DFT results

- Au₂SiS₄ [P2/m]: r²SCAN+rVV10 formation energy -0.29 eV per atom
- ReLiO₄ [P6₃mc]: PBE volume 25.8 Å³ per atom; vs experimental value: ReLiO4 (P-1): volume 14.47 Å³/atom (diffraction)
- In₃Mn₂Li₃O₈ [P3m1]: r²SCAN+U formation energy -1.98 eV per atom
- CoLi₂O₃ [C2/m], double counting: following, kelvin: 600: PBEsol+DMFT at 600 K, paramagnetic gap of the paramagnet by DMFT 0.3 eV, paramagnet's largest lasting local moment along one axis by DMFT 1.0 μB, largest instantaneous local moment along one axis by DMFT 1.55 μB